First-principles data

r2SCAN gives tetragonal CNZr2 in I41/amd a ρ of 6.89 g/cm³, an E_hull (compound itself excluded from the hull) of -11 meV atom⁻¹, a cohesive energy E_c of 7.48 eV per atom and an electronic density of states at the Fermi level N(E_F) of 0.22 per eV per atom.

PBEsol predicts that the (131) surface of Pd5Au4Al in Cmmm has a surface energy γ of 1.5 J/m2.

r2SCAN+U+rVV10 predicts that monoclinic Mn2ZrF8·6H2O in C2/c has a net magnetization of 0.0 μB/atom.

r2SCAN predicts that monoclinic BiCaO6Re in P21 has a net magnetization of 0.0 μB/atom.

r2SCAN+rVV10 predicts that trigonal CsIr2PtTe6 in P-31m has a net magnetization of 0.0 μB/atom.

r2SCAN gives WN2 in Pa-3 a net magnetization of 0.0 μB/atom.

r2SCAN gives ErSiBO5 in P21/c a formation enthalpy of -3.3 eV per atom.

r2SCAN gives a hydrogen interstitial (H_{i}) in cubic C4HfTa3 in Pm-3m a binding energy of a single interstitial H atom of -1.99 eV, a relaxation volume Ω_rel of an interstitial hydrogen atom of 3.1 Å^3 and a change in the cell's net magnetic moment due to a single hydrogen interstitial of 0.00 μ_B.

an estimate of Ce³⁺'s light (PBEsol ΔSCF and a learned potential's force constants, scaled to measurement) gives cubic Al5Gd3O12 in Ia-3d an estimated E_em (Ce³⁺, 5d→4f) of 2.33 eV.

r2SCAN gives orthorhombic C2Re3W in Pmn21 a formation enthalpy of -0.1 eV per atom.

r2SCAN gives tetragonal HfSiZr in P4/mbm an average formation energy E_f for a vacancy set of 3.49 eV.

r2SCAN+U predicts that triclinic O32SiTi15 in P1 has a modulus of rigidity (G) of 67 GPa and a Young's modulus E of 180 GPa.